DFT results

crystal & symmetry & system & method & result & measured \\
\hline
SrAlSn & No. 187 & - & DFT (r2SCAN) & calculated Eg 0.00 eV & - \\
lutetium sesquioxide & No. 70 & - & DFT-PBE & calculated min. direct gap 3.89 eV & Lu2O3 (Ia-3): band gap 5.5 eV \\
As4S7 & No. 12 & - & r2SCAN+D4 & V/N 28.6 Å3/atom & - \\
SrHfN2 & No. 141 & - & hybrid DFT (HSE06) & net magnetic moment μ 0.00 Bohr magnetons per atom & - \\
Ni2FeS4 & No. 227 & - & DFT (r2SCAN) & net magnetic moment μ 0.26 Bohr magnetons per atom & - \\
BaFe2OSe2 & Pmmn & - & DFT (r2SCAN) & formation energy per atom -1.40 eV per atom & - \\
AgAuIn2Te4 & No. 4 & - & r2SCAN+rVV10 & theoretical density 6.56 g cm⁻³; atomization energy per atom 3.06 eV per atom & - \\
Sr2VO3Cl & P4/nmm & - & r2SCAN+U+rVV10 & V/N 15.6 Å3/atom & - \\
K2MgSbI & P63/mmc & - & hybrid DFT (HSE06) & calculated min. direct gap 2.03 eV & - \\
Mg2Mo3O8 & P63mc & - & DFT (r2SCAN) & V/N 10.9 Å3/atom & volume 10.93 Å³/atom (293 K, diffraction) \\
lithium vanadium disulfide & No. 164 & - & DFT-PBE & site magnetic moment (max.) 1.42 μ_B; spontaneous magnetization 0.00 T; absolute spin polarisation at the Fermi level 0.0 % & - \\
LaH2Br & No. 166 & - & hybrid DFT (HSE06) & calculated Eg 3.16 eV & - \\
BaFe(SO4)2 & No. 2 & - & r2SCAN+U & theoretical density 3.90 g cm⁻³; energy relative to the most stable decomposition products 17 meV/atom & - \\
Hf9Os3AlSi & No. 194 & - & DFT (r2SCAN) & formation energy per atom -0.50 eV per atom & - \\
K3Bi4As3 & No. 147 & - & DFT-PBE & formation energy per atom -0.22 eV per atom & - \\
KMn2AsS & No. 63 & transition: Néel & r2SCAN linear response, Monte Carlo & antiferromagnetic ordering temperature T_N from linear-response exchange parameters 505 K & - \\